First-principles data

formula	symmetry	system	functional	remark	result	measured
HfN	P63/mmc, #194	-	GGA-PBE	-	lattice parameter along the a axis 3.150 Å; c 5.439 Å; mass density 13.68 g/cm^3; average nearest-neighbor distance ⟨d_NN⟩ 2.271 Å; shortest bond length from Hf to its first coordination sphere 2.271 Å; distance from hafnium to the furthest atom in its first coordination sphere 2.271 Å	HfN (cubic, Fm-3m): density 13.9 g/cm³
VN	Fm-3m, #225	under 9 GPa pressure	PET-OMAD-S (machine-learned potential)	-	aggregate compressional wave velocity V_P 9.207 km/s; aggregate shear-wave velocity V_S 4.907 km/s; Debye temperature from elastic constants 809.0 K	VN (NaCl type, Fm-3m) at ambient pressure: Debye temperature 527 K (298 K, diffraction, X-ray Debye-Waller factors)
Mg2SnGeO6	R3	-	PET-OMat-S (machine-learned potential)	-	G_H 80.92 GPa; VRH Young's modulus 205.2 GPa; C11 297.6 GPa; C12 118.5 GPa; C13 71.61 GPa; C33 231.2 GPa	-
CrNiAs2Se6	C2, #5	under 4 GPa pressure	GGA-PBE	-	electronic DOS in a window of about ±0.2 eV centered on the Fermi energy 0.284 states/eV per atom; degree of spin polarisation around E_F -2.41 %; maximum site-projected spin moment 2.366 Bohr magnetons	-
HfTa	Pm-3m, #221	-	MACE-MPA-0 (machine-learned potential)	-	E − E(Cmmm ordering) 56.92 meV per atom	-
ordered In0.2Ga0.8As	I-4m2, #119	biaxially strained by -2% in the (110) plane	GGA-PBEsol	-	out-of-plane strain ε_⊥ for the (110) orientation 1.877 %	-
ordered In0.75Ga0.25Se0.75S0.25	P3m1, #156	biaxially strained by -1% in the (0001) plane	HSE	-	computed direct gap E_g,dir 1.376 eV	-
In2GaSb3	Imm2	+1.6% uniaxial strain along [010]	PET-MAD-S 1.6 (machine-learned potential)	-	volume per atom 33 Å3/atom	-
CaSrHf2O6	P4/mmm	-	GGA-PBEsol	-	frequency of the lowest Γ-point optical mode (negative values denote imaginary frequencies) -138.7 cm-1	-
TaS2	-	2D slab, strained +3.2% along both in-plane axes	DFT-LDA	-	computed VBM–CBM gap 0.0 eV	-
Cd2SnCuO4	Pmm2, #25	-	MACE-MPA-0 (machine-learned potential)	without LO-TO splitting	highest-frequency Γ mode without LO–TO splitting 449 cm-1	-
SnGeO4	I-4m2	-1.2% uniaxial strain along [001]	GW (G₀W₀@PBE)	-	computed VBM–CBM gap 2.7 eV	-
SnSi2C3	P3m1	-	DFT-LDA	-	electronic DOS in a window of about ±0.2 eV centered on the Fermi energy 0.154 states/eV per atom	-
NbC	P-6m2, #187	lattice parameters set to NbN values	GGA-PBEsol	-	C13 188.1 GPa; C33 841.6 GPa; C44 66.57 GPa	-
Sn4GeS3Te2	R3m	-	PET-OMAD-S (machine-learned potential)	-	enthalpy of formation -0.3 eV/atom	-
MoAlB MAB phase	-	under 5 GPa pressure	GGA-PBEsol	-	electronic DOS in a window of about ±0.2 eV centered on the Fermi energy 0.233 states/eV per atom	-
hexagonal NbB2	-	uniaxial [1-100] strain of +1.5%	PET-OMat-S (machine-learned potential)	-	E_strained − E_unstrained 3.078 meV per atom; uniaxial stress (+ tensile, − compressive) 7.105 GPa	-
Hf3Si3N8	R3, #146	-	PET-OMat-S (machine-learned potential)	-	frequency of the lowest Γ-point optical mode (negative values denote imaginary frequencies) 86.99 cm-1	-
ScAlO3	R32, #155	29% unlike-species pairs, R3 ordering	rigid-ion Morse (force field)	-	G_H 100.1 GPa; VRH Young's modulus 263.4 GPa; highest Γ-point phonon frequency of the simulation cell 854.5 cm-1; E − E(R3c ordering) 0.600 meV per atom; ν_VRH 0.316; aggregate compressional wave velocity V_P 9.694 km/s	ScAlO3 (perovskite, Pnma): shear modulus 140 GPa (isotropic aggregate), longitudinal speed of sound 10.08 km/s (isotropic aggregate)
Ta5C3	P63/mcm	-	PET-OMat-S (machine-learned potential)	-	frequency of the lowest Γ-point optical mode (negative values denote imaginary frequencies) -281.6 cm-1	-
α-quartz SiO2	P3221, #154	-	GGA-PBEsol	-	C33 92.83 GPa; C44 52.88 GPa; aggregate compressional wave velocity V_P 5.690 km/s; aggregate shear-wave velocity V_S 3.894 km/s; Debye temperature from elastic constants 539.5 K	C33 107.1 GPa (α-quartz, single crystal, 298 K, constant electric field), C44 58.2 GPa (α-quartz, single crystal, constant electric field), longitudinal speed of sound 5760 m/s (quartz), transverse speed of sound 4.09 km/s (295 K, Voigt-Reuss-Hill average of measured elastic constants), Debye temperature 572 K (α, calorimetric, from low-temperature specific heat)
ordered In0.25Ga0.25Al0.5P	R3m, #160	biaxially strained by +1.5% in the (10-10) plane	GGA-PBEsol	-	volume per atom 22 Å3/atom	-
ordered Mg0.5Zn0.5F2	Cmmm, #65	-	DFT-LDA	without LO-TO splitting	highest-frequency Γ mode without LO–TO splitting 535 cm-1	-
Ba2TiMnSb4	I-4m2, #119	+1.5% [110]/[001] shear strain	MACE-MPA-0 (machine-learned potential)	-	E_strained − E_unstrained -0.592 meV per atom; σ_shear 0.281 GPa	-